When trigonal SnLi$_2$N$_2$ [No. 164] (applied [0001]–[1$\bar{1}$00] shear of +2.25%) is calculated with DFT (PBEsol) (remark: without LO-TO splitting), the highest phonon wavenumber at q = 0 (without LO–TO splitting) is 575 1/cm.
When rhombohedral VLiTe$_2$ [No. 166] is calculated with PET-OMat-S (machine-learned potential) (remark: without LO-TO splitting), the highest phonon wavenumber at q = 0 (without LO–TO splitting) is 209 1/cm.
We ran PET-MAD-S 1.6 (machine-learned potential) on an isolated sheet of AsCl$_3$ (remark: without LO-TO splitting) and found that its highest phonon wavenumber at q = 0 (without LO–TO splitting) is 322 1/cm.
When unstrained In2O3 (cubic bixbyite, Ia-3) is measured, the highest zone-centre phonon is 628 cm⁻¹ (powder, 300 K, Raman scattering). We ran SevenNet-l3i5 (machine-learned potential) on In2O3 [P-4m2] (on the lattice of Gd2O3) (remark: without LO-TO splitting) and found that its highest phonon wavenumber at q = 0 (without LO–TO splitting) is 503 1/cm.
We ran PET-OMAD-S (machine-learned potential) on trigonal MoGeC$_2$ [No. 156] (remark: without LO-TO splitting) and found that its highest phonon wavenumber at q = 0 (without LO–TO splitting) is 705 1/cm.
When ZnO (P63mc) is measured, the highest zone-centre phonon is 552 cm⁻¹ (the silent B1 mode, at 10 K, by inelastic neutron scattering, on a single crystal). When B3 ZnO is calculated with MACE-MPA-0 (machine-learned potential) (remark: without LO-TO splitting), the highest phonon wavenumber at q = 0 (without LO–TO splitting) is 355 1/cm.
We ran Stillinger-Weber (force field) on Cd2SSe [P3m1] (at 1 GPa) (remark: without LO-TO splitting) and found that its highest phonon wavenumber at q = 0 (without LO–TO splitting) is 368 1/cm.
We ran DFT (PBE) on cubic YCuCs$_2$Br$_6$ [No. 225] (remark: without LO-TO splitting) and found that its highest phonon wavenumber at q = 0 (without LO–TO splitting) is 184 1/cm.
When orthorhombic ordered Mg$_{0.25}$Zn$_{0.75}$O [No. 25] ((001) plane strained biaxially by -0.75%) is calculated with DFT (PBE) (remark: without LO-TO splitting), the highest phonon wavenumber at q = 0 (without LO–TO splitting) is 536 1/cm.
When tetragonal CsF$_{4}$Sc [I$\bar{4}$m2, #119] is calculated with DFT (PBEsol) (remark: doubtful; without LO-TO splitting), the highest phonon wavenumber at q = 0 (without LO–TO splitting) is 582 1/cm.
In the lab, unstrained SnO2 (P42/mnm) shows a highest zone-centre phonon of 781 cm⁻¹ (Raman). We ran DFT (PBEsol) on tetragonal SnO$_2$ [No. 141] (fixed TiO$_2$ cell) (remark: without LO-TO splitting) and found that its highest phonon wavenumber at q = 0 (without LO–TO splitting) is 987 1/cm.
We ran DFT (PBEsol) on KCuH3 [Pm-3m] (remark: without LO-TO splitting) and found that its highest phonon wavenumber at q = 0 (without LO–TO splitting) is 1006 1/cm.
When trigonal ZnSn$_2$Te$_3$ [No. 164] is calculated with SevenNet-0 (machine-learned potential) (remark: without LO-TO splitting), the highest phonon wavenumber at q = 0 (without LO–TO splitting) is 147 1/cm.
We ran MACE-MPA-0+D3(BJ) (machine-learned potential) on orthorhombic GaB$_3$N$_3$As [No. 25] (remark: without LO-TO splitting) and found that its highest phonon wavenumber at q = 0 (without LO–TO splitting) is 1192 1/cm.
We ran DFT (PBE) on Pb2SnSe3 [P-3m1] (at 3 GPa) (remark: without LO-TO splitting) and found that its highest phonon wavenumber at q = 0 (without LO–TO splitting) is 158 1/cm.
We ran DFT (PBEsol) on rhombohedral ordered Ge$_{1.5}$Si$_{1.5}$N$_4$ [No. 146] (remark: without LO-TO splitting) and found that its highest phonon wavenumber at q = 0 (without LO–TO splitting) is 902 1/cm.